TiCo₂NiSi₂ (P2₁/m, #11), neutral Co on the Ni site, 24-atom simulation cell by DFT-r2SCAN -> mean outward shift of the defect site's first shell of neighbours -0.018 Å, largest shift of a host atom 0.032 Å
Sr₂AuN (P2₁/m, #11), (110) facet, 8.9 Å slab by PET-OMat-S (machine-learned potential) -> surface energy 0.66 J/m2
2H-CdI₂, two-dimensional (2D) nanosheet, 2 monolayers by PBE0@PBE -> calculated band gap 4.01 eV; vs experiment: CdI2 (P-3m1): band gap 3.48 eV (an indirect gap, at 77 K, by optical absorption, on a single crystal)
ordered Mg₀.₅Zn₀.₅Zr₂ (P4/mmm, #123) by DFT (LDA) -> density of states within about 0.2 eV of the Fermi level 1.020 states/eV per atom
NbMoAl₆ (C2/m, #12) by DFT-HSE06 -> calculated band gap 0.00 eV
Ba₃Al₄ (Immm, #71) by DFT-HSE06 -> calculated band gap 0.00 eV
ZrNi₂Cu (I4/mmm, #139), (100) facet, 7.6 Å slab by HSE03+SOC -> calculated band gap 0.00 eV
V₂Ir₃Al (P4/mmm, #123), Ga at the Al position, 1 out of 4 by r2SCAN+SOC -> density of states within about 0.4 eV of the Fermi level 0.761 states/eV per atom
SnTeS₄ (Pmn2₁, #31) by rVV10 -> mean electron mass 0.20 m_e
Ga₅Al₂Sb₇ (P1, #1), Si at the Ga position (site 1 of 3), 1 out of 10 by DFT-HSE06 -> calculated widest gap near the Fermi level 0.878 eV, calculated gap between filled and empty levels 0.000 eV
Ti₃VCN₃ (R3m, #160), (112̄0) facet, 4.4 Å slab by HSEsol -> density of states within about 0.2 eV of the Fermi level 0.342 states/eV per atom
Ti2WCu (P4/mmm), neutral W vacancy, 32-atom cell by r2SCAN+D3(BJ)-ATM -> density of states within about 0.4 eV of the Fermi level 0.991 states/eV per atom
La₃Ni₂N₃Sb₂ (I4/mmm, #139) by DFT-PBEsol -> volume 17.8 Å³/atom
TiVGe (P4/nmm, #129), Si at the Ge position, 1 out of 8 by r2SCAN+SOC -> density of states within about 0.4 eV of the Fermi level 0.565 states/eV per atom
ordered Ge₀.₅Si₅.₅C (R3m, #160), N at the C position (site 1 of 2), 1 out of 6 by DFT-PBEsol -> substitution energy -1.48 eV
B3 ZnO, Cd at the Zn position, 1 out of 16 by WC (remark: doubtful: it includes the strain energy of another functional's geometry) -> substitution energy 1.17 eV
Nb₈Mn (I4/mmm, #139), (100) facet, 19.3 Å slab by optB88-vdW -> density of states within about 0.2 eV of the Fermi level 1.076 states/eV per atom
MnNiCu₂ (I4/mmm, #139), (100) facet, 3.5 Å slab by DFT-r2SCAN -> net moment 1.22 μB/atom
CdZn₂STe₂ (I4̄m2, #119), (100) facet, 6.3 Å slab by DFT-HSE06 -> calculated smallest direct gap 1.942 eV
Li4IrO4 (I4/m) by DFT-r2SCAN (remark: not the ground state; doubtful: two programs disagree under PBEsol) -> net moment 0.33 μB/atom
Cd₅ZnS₂Se₄ (P31m, #157), (101̄0) facet, 18.9 Å slab by DFT-HSE06 -> calculated smallest direct gap 2.191 eV
Hf₂ZnSi (P2₁/m, #11) by BEEF-vdW -> density of states within about 0.2 eV of the Fermi level 0.546 states/eV per atom
thortveitite-type In₂Si₂O₇, Hf at the In position, 1 out of 6 by r2SCAN+rVV10 -> substitution energy -3.44 eV
Y₅RhAu₄ (P4/mmm, #123), (110) facet, 5.0 Å slab by DFT-r2SCAN -> work function 3.28 eV
MnPt₂Pd₆ (C2/m, #12) by DFT-r2SCAN (remark: not the ground state) -> volume 14.9 Å³/atom
ScRu₂Ga₂ (P4/mbm, #127) by DFT-PBEsol (remark: doubtful: the cell is unstable against strain in DFT) -> elastic constant C11 188.8 GPa, elastic constant C12 238.5 GPa, elastic constant C13 105.9 GPa, elastic constant C33 331.6 GPa, elastic constant C44 91.09 GPa
Rh₂CuAl₈ (C2/m, #12), (010) facet, 13.6 Å slab by DFT (LDA) -> work function 4.55 eV
ZrTi₂Se₆ (C2/m, #12), two-dimensional (2D) nanosheet, 2 monolayers by HSE06+D3(BJ) -> ionization energy 5.60 eV
Ca₂AgAu₃Si₂S₈ (P2, #3) by DFT-PBEsol -> energy of formation -0.78 eV/atom
SnSTe (R3m, #160) by DFT (LDA) -> density of states within about 0.4 eV of the Fermi level 0.328 states/eV per atom
VH4O2ICl (Cm) by PBEsol+SOC (remark: not the ground state) -> largest spin moment on one atom 2.601 μB, largest orbital moment on one atom, in size 0.008 μB
Pb₃CdSSe₃ (Imm2, #44), two-dimensional (2D) nanosheet, 1-layer-thick film by SCAN (remark: doubtful) -> electron affinity 3.44 eV